Experiment gives SnI2 (layered 2H-PbI2 type (1T) monolayer, P-3m1) a band gap of 2.94 eV (monolayer, film, scanning tunnelling spectroscopy). With DD-RSH-CAM, we obtain for SnI2 (P3m1) a computed smallest direct gap of 2.624 eV.

Calculations on In3AlP2As2 (R3m) (fixed Ga3AlP2As2 cell) with WC yield a computed smallest direct gap of 1.516 eV.